DFT results

According to rSCAN, In₄Ga₄SSe₇ [P3m1] (under biaxial strain of -1.5% in the (0001) plane) has a calculated smallest direct gap of 1.220 eV. According to r²SCAN0, InSc₂AlN₄ [P-4m2] has a calculated smallest direct gap of 3.945 eV. At the HSE06@PBE level, W₂MoO₉ [Cmmm] (under biaxial strain of +1.2% in the (001) plane) shows a calculated smallest direct gap of 2.460 eV. According to HSE, rock-salt CaS [Fm-3m] has a calculated smallest direct gap of 4.356 eV. When it is measured, the smallest direct gap is 5.34 eV (NaCl structure, 2 K, at X). At the GW (G0W0 from PBEsol) level, InSc₃O₆ [Pm] shows a calculated smallest direct gap of 4.171 eV. At the PBE0@PBE level, CdZnSSe [Pmm2] shows a calculated smallest direct gap of 2.499 eV. Experiment gives Cd0.5Zn0.5S0.5Se0.5 (wurtzite, P63mc) a band gap of 2.43 eV (film, 300 K, optical transmission). At the HSE06@PBE level, Ga₂AlN₃ [P3m1] (at 16 GPa) shows a calculated smallest direct gap of 4.251 eV. In experiments on Ga2AlN3 (alloy, P63mc), the band gap is 4.09 eV (film, photoluminescence peak). At the GGA-PBEsol level, TiSi₃O₈ [P3m1] (at the lattice parameters of GeSi₃O₈) shows a calculated smallest direct gap of 4.682 eV.